According to PBEsol, Ca4SeTe3 (space group P-4m2) has a cell volume per atom of 35.5 Å3/atom.

As measured, unstrained ZrPbO3 (Amm2) has a volume of 14.36 Å³/atom (diffraction). According to PBEsol, ZrPbO3 (space group Amm2) (ε_biax = +1.6% in the (010) plane) has a cell volume per atom of 14.8 Å3/atom.

According to PET-OMAD-S (machine-learned potential), Sr3HfTiO7 (space group I4mm) (+1.2% uniaxial strain along [100]) has a cell volume per atom of 13.7 Å3/atom.

According to GFN1-xTB (tight binding), Ge5Si3 (space group Cm) (uniaxial [100] strain of +1.5%) has a cell volume per atom of 23.5 Å3/atom.

As measured, CsF (Fm-3m) at ambient pressure has a volume of 27.11 Å³/atom (diffraction). At the SevenNet-0 (machine-learned potential) level, rock salt CsF (space group Fm-3m) (at 1 GPa) shows a cell volume per atom of 27.3 Å3/atom.

At the Stillinger-Weber (force field) level, Zn5S4Se (space group R3m) (uniaxial [0001] strain of -2%) shows a cell volume per atom of 20.3 Å3/atom.

In the lab, unstrained MgKF3 (Pm-3m) shows a volume of 12.70 Å³/atom (diffraction). According to RPBE, cubic perovskite MgKF3 (ε_biax = -0.5% in the (110) plane) has a cell volume per atom of 14.0 Å3/atom.

At the PBE level, AlInAsSb (space group Pmm2) (ε_biax = +1.5% in the (100) plane) shows a cell volume per atom of 30.3 Å3/atom.

At the PET-MAD-S 1.6+D3(BJ) (machine-learned potential) level, Be3CS (space group P3m1) (-1.2% biaxial strain in the (0001) plane) (remark: doubtful: it relaxed to a cell whose proportions differ from the given one's by over 8%) shows a cell volume per atom of 11.0 Å3/atom.

At the PBE level, CoAl2B6 (space group R-3m) shows a cell volume per atom of 8.3 Å3/atom.

Experiment gives AlCuS2 (I-42d) a volume of 18.57 Å³/atom (diffraction). According to PBEsol, chalcopyrite AlCuS2 has a cell volume per atom of 18.1 Å3/atom.

At the PET-MAD-S 1.6 (machine-learned potential) level, antiperovskite SnSr3O (space group Pm-3m) (uniaxial [110] strain of -3%) shows a cell volume per atom of 26.9 Å3/atom.